Simulation summary

Crystal & Symmetry & System & Method & Result & observed \\
\hline
Sc2Se3 & #62 & under biaxial strain of +1.5% in the (001) plane & HSE & a-axis length 10.71 angstrom; lattice parameter b 3.829 angstrom; c-axis lattice parameter 10.45 angstrom; theoretical density 5.066 g/cm^3; nearest-neighbor distance averaged over all atoms 2.756 angstrom; shortest Se–X distance (X in the first shell) 2.749 angstrom & unstrained Sc2Se3 (Sc2S3 type, orthorhombic, Fddd): density = 4.55 g/cm³ (298 K) \\
CdNa2GeSe4 & #121 & - & GGA-PBEsol & a-axis length 7.516 angstrom; c-axis lattice parameter 6.670 angstrom; theoretical density 4.821 g/cm^3; nearest-neighbor distance averaged over all atoms 2.604 angstrom; mean separation ⟨d⟩ between selenium and its 2 closest neighbors 2.530 angstrom & - \\
CN6O & #62 & under an applied pressure of 8 GPa & r²SCAN+D3(BJ) & a-axis length 5.023 angstrom; lattice parameter b 4.984 angstrom; c-axis lattice parameter 12.80 angstrom; theoretical density 2.322 g/cm^3; nearest-neighbor distance averaged over all atoms 1.169 angstrom; shortest N–X distance (X in the first shell) 1.117 angstrom & CN6O (Pnma): a = 5.431, b = 5.797, c = 13.8 Å (150 K, diffraction, on the paper's own axes) \\
Ga3Sc2La & #123 & - & r²SCAN & a-axis length 3.468 angstrom; c-axis lattice parameter 10.53 angstrom; theoretical density 5.740 g/cm^3; nearest-neighbor distance averaged over all atoms 2.958 angstrom; shortest Ga–X distance (X in the first shell) 2.893 angstrom; d_max from Ga to its first coordination shell 3.468 angstrom & - \\
chalcopyrite GaCuSe2 & - & - & r²SCAN & a-axis length 5.608 angstrom; c-axis lattice parameter 11.10 angstrom; theoretical density 5.542 g/cm^3; nearest-neighbor distance averaged over all atoms 2.414 angstrom & a = 5.607, c = 11.054 Å (chalcopyrite), density = 5.57 g/cm³ (chalcopyrite, 298 K) \\
Ca3Mg2Cu2As4 & P-3m1 & - & r²SCAN & a-axis length 4.235 angstrom; c-axis lattice parameter 15.07 angstrom; theoretical density 4.227 g/cm^3; nearest-neighbor distance averaged over all atoms 2.668 angstrom & - \\
InKCs2Br4 & #10 & under an applied pressure of 6 GPa & r²SCAN & a-axis length 8.177 angstrom; lattice parameter b 4.006 angstrom; c-axis lattice parameter 8.224 angstrom; theoretical density 4.683 g/cm^3; nearest-neighbor distance averaged over all atoms 3.149 angstrom; shortest Br–X distance (X in the first shell) 3.073 angstrom & - \\
C38-type AlMnGe & - & under biaxial strain of +2% in the (110) plane & r²SCAN & a-axis length 3.885 angstrom; c-axis lattice parameter 6.097 angstrom; theoretical density 5.578 g/cm^3; nearest-neighbor distance averaged over all atoms 2.562 angstrom; shortest Al–X distance (X in the first shell) 2.545 angstrom; d_max from Al to its first coordination shell 2.785 angstrom & unstrained AlMnGe (P4/nmm): a = 3.914 Å; unstrained AlMnGe (tetragonal, P4/nmm): density = 5.65 g/cm³ \\